Computed values

Crystal & Symmetry & Theory & Calculated minimum direct band gap [eV] & measured \\
\hline
ordered In$_{0.5}$Ga$_{0.5}$N & P$\bar{4}$m2 & MGGAC & 0.843 & In0.5Ga0.5N (alloy, wurtzite, P63mc): band gap 1.75 eV (film, 295 K, optical absorption) \\